Hf6Zr3N (Cmc21) was studied in r2SCAN, where its Fermi-level density of states equals 0.64 per eV per atom.

Within r²SCAN+rVV10, PaPdRbTe$_{3}$ (No. 63) is found to have a hull distance of 0.0 meV/atom, a cohesive energy E$_{c}$ of 4.33 eV/atom, a ρ$_{calc}$ of 6.98 g/cc and a ΔE$_{f}$ with SOC of -1.062 eV/atom.

Ba4SbSe2 (I41/amd) was studied in HSE06, where its calculated band-gap energy equals 0.0 eV.

GaRu$_{2}$Zr (No. 123) was studied in r2SCAN, where its mean interband ε″ (800–2500 nm) equals 14.

B$_{2}$Ti$_{2}$Zn (No. 65) was studied in r2SCAN, where its ΔH$_{f}$ equals -0.8 eV/atom.

As$_{3}$GeP$_{2}$Zr$_{6}$ (No. 12) was studied in r2SCAN, where its G-modulus equals 73.8 GPa, its Young's modulus E equals 186 GPa, its Poisson's ratio equals 0.26, its ρ$_{calc}$ equals 6.35 g/cc, its bulk modulus B equals 128 GPa and its universal anisotropy index A^U equals 1.3.

Au$_{2}$LaPt$_{3}$ (No. 191) was studied in r2SCAN, where its G-modulus equals 59.3 GPa, its Young's modulus E equals 159 GPa, its Poisson's ratio equals 0.34, its ρ$_{calc}$ equals 15.8 g/cc, its bulk modulus B equals 165 GPa and its universal anisotropy index A^U equals 0.38.

ordered Mg$_{0.5}$Cd$_{0.5}$S (No. 122) was studied in r2SCAN, where its in-plane electron effective mass m*$_{ab}$ equals 0.25 m_e and its electron effective mass along the c axis equals 0.26 m_e.

Within HSE06, BiCuEu (No. 194) is found to have a calculated band-gap energy of 0.0 eV. In experiments on it, the band gap is 0 eV (hexagonal ZrBeSi-type, metallic, no gap).

Within r2SCAN, Bi$_{2}$NTi$_{4}$ (No. 139) is found to have an average Bader volume of Ti of 12.1 Å^3, an average Bader volume of Bi of 34.8 Å^3 and an average Bader volume of N of 11.4 Å^3.

Within r2SCAN, Ga$_{3}$Pt$_{12}$Sn (No. 123) is found to have a maximum ρλ over the transport axes of 24.8 ×10⁻¹⁶ Ω m².

Li2Ga (Cmcm) was studied in r2SCAN, where its real permittivity ε′ at 633 nm equals 7.9 and its imaginary part of the relative permittivity at 633 nm equals 11.

Ag$_{2}$Cs$_{3}$HO$_{14}$P$_{4}$ (No. 2) was studied in r2SCAN, where its ΔH$_{f}$ equals -2.0 eV/atom.

Within r2SCAN, AsCrMn$_{2}$N (No. 121) is found to have a B$_{0}$ of 87 GPa.

BiCrMgO$_{5}$ (No. 14) was studied in r²SCAN+U, where its C$_{44}$ equals 15.9 GPa, its C$_{55}$ equals 57.6 GPa, its C$_{66}$ equals 21.2 GPa, its C$_{15}$ equals -4.7 GPa, its C$_{25}$ equals -9.2 GPa and its C$_{35}$ equals -14.1 GPa.

BiCsNaRb (No. 186) was studied in r²SCAN+rVV10, where its electric field gradient V$_{zz}$ at Bi equals -4.74 ×10²¹ V/m², its bismuth electric field gradient (EFG) asymmetry parameter equals 0.00, its magnitude of C$_{Q}$(Bi) equals 48.4 MHz and its highest pure quadrupole resonance frequency of bismuth equals 8.06 MHz.